First-principles data

Within r2SCAN, SnPTe3 (space group P21/m, no. 11) is found to have a volume of 31 Å³ per atom.
Within r²SCAN+D3(BJ), carbon diselenide (space group P42/mnm, no. 136) (at 0.5 GPa, started as P42/mnm) is found to have a volume of 29 Å³ per atom.
FeCo3Si2 (space group C2/m, no. 12) was studied in PBEsol, where its volume equals 11 Å³ per atom.
ScCo2Ga4 (space group R-3m, no. 166) was studied in r²SCAN+rVV10, where its volume equals 14 Å³ per atom.
Ru2Co5Ni (space group I4/mmm, no. 139) was studied in PET-OMat-S (machine-learned potential), where its volume equals 12 Å³ per atom.
WSi4C5 (space group P3m1, no. 156) was studied in r2SCAN, where its volume equals 11 Å³ per atom.
SrLaCu2Ga12 (space group I4/mmm, no. 139) was studied in r2SCAN, where its volume equals 19 Å³ per atom.
bromine (space group C2/m, no. 12) (at 6 GPa) was studied in PET-OMat-S+D3(BJ) (machine-learned potential), where its volume equals 25 Å³ per atom. Experimentally, Br (Cmce) at ambient pressure has a volume of 31.89 Å³/atom (5 K, diffraction).
In2S2Te (space group R3m) was studied in optPBE-vdW, where its volume equals 27 Å³ per atom.
Within PBEsol, Ti3In5 (space group Cmmm, no. 65) is found to have a volume of 19 Å³ per atom.
Within PBEsol, IrCu4Al7 (space group Cmm2) (at 16 GPa) is found to have a volume of 13 Å³ per atom.
Within LDA, MoGa6 (space group Fm-3m) is found to have a volume of 16 Å³ per atom.
Within r2SCAN, Cu5Pb (space group C2/m, no. 12) is found to have a volume of 14 Å³ per atom.
niobium diarsenide (space group C2/m, no. 12) (-1% biaxial strain in the (100) plane) was studied in SOGGA, where its volume equals 17 Å³ per atom. In experiments on unstrained NbAs2 (C2/m), the volume is 18.01 Å³/atom (295 K, diffraction).
Sn3PtS8 (space group P-3m1) was studied in r²SCAN+D3(BJ) (remark: doubtful), where its volume equals 22 Å³ per atom.
Fe3Sn (space group P63/mmc, no. 194) (+0.5% uniaxial strain along [1-100]) was studied in PET-OMat-S (machine-learned potential), where its volume equals 14 Å³ per atom. Experimentally, unstrained Fe3Sn (P63/mmc) has a volume of 13.98 Å³/atom (diffraction).
K4AuI2Cl (space group Imma, no. 74) was studied in HSE06, where its volume equals 41 Å³ per atom.
In5GaAl2N2P6 (space group Cm, no. 8) (-1% uniaxial strain along [001]) was studied in MACE-MPA-0 (machine-learned potential), where its volume equals 21 Å³ per atom.
PuRu (space group Pm-3m, no. 221) (+1.6% uniaxial strain along [110]) was studied in r2SCAN (remark: doubtful), where its volume equals 20 Å³ per atom. Experimentally, unstrained PuRu (Pm-3m) has a volume of 19.03 Å³/atom (diffraction).
Pt7Ni4 (space group P-1, no. 2) (-1% biaxial strain in the (010) plane) was studied in PBEsol, where its volume equals 13 Å³ per atom.
Within PBEsol, Cr3WB4 (space group Pc, no. 7) (+1.2% biaxial strain in the (001) plane) is found to have a volume of 9 Å³ per atom.
Si5CSn4 (space group R3m, no. 160) was studied in GFN1-xTB (tight binding), where its volume equals 23 Å³ per atom.
Within r2SCAN, Al2B3As3Sb2 (space group Imm2, no. 44) is found to have a volume of 19 Å³ per atom.
Within MACE-MPA-0 (machine-learned potential), NaLu2NbO6 (space group P21/c, no. 14) is found to have a volume of 13 Å³ per atom.